Simulation summary

SevenNet-l3i5 (machine-learned potential) predicts that Pb2GeSiO8 [C2/m] (remark: without LO-TO splitting) has a highest phonon wavenumber at q = 0 (without LO–TO splitting) of 689 cm-1.
SevenNet-0+D3(BJ) (machine-learned potential) predicts that Al2InGaSe6 [R3, No. 146] has a wavenumber of the lowest-lying optical phonon at the Brillouin zone centre (negative if imaginary) of 43.73 cm-1.
DFT (PBE) gives Ti3CoPd2Ge3 [Amm2, No. 38] (uniaxial strain ∥ [100]: +1%) a DOS within ~0.2 eV of EF of 0.793 states/eV per atom, a strain energy per atom of 0.657 meV atom⁻¹ and a σ_uniaxial (tensile > 0) of 1.081 GPa.
DFT (PBEsol) predicts that TaNbRu6 [P4/mmm] (+0.75% uniaxial strain along [100]) (remark: doubtful) has a strain energy per atom of 0.451 meV atom⁻¹.
TPSS gives Pb2CdAs2 [Cmc2_1, No. 36] a theoretical direct band gap of 0.584 eV.
As measured, InTe (Fm-3m) has a volume of 29.22 Å³/atom (diffraction). DFT-LDA predicts that InTe [C2/m] has a cell volume per atom of 30.1 Å³/atom.
DFT (PBEsol) gives HCdOF [P6_3mc, No. 186] a cell volume per atom of 11.6 Å³/atom.
PBE+D3 gives Cu2Cd3Sn3O8 [C2, No. 5] a directional harmonic mean hole mass ⟨1/mh*⟩⁻¹ of 1.136 m₀.
DFT (PBE) predicts that Zr4AlC3 [P6_3/mmc, No. 194] has a ΔEf of -0.83 eV per atom.
PBE+D3 predicts that Na3AlGeSe [Ima2] (remark: doubtful: it includes the strain energy of another functional's geometry) has a ΔEf of -0.51 eV per atom.
DFT (PBEsol) gives alpha-quartz SiO2 [P3221] (+3.6% biaxial strain in the (0001) plane, other dimensions held) (remark: doubtful) a directional harmonic mean hole mass ⟨1/mh*⟩⁻¹ of 2.847 m₀.
HSEsol gives Sc2O2Se [I4/mmm, No. 139] (P = 6 GPa) a theoretical Eg of 1.97 eV.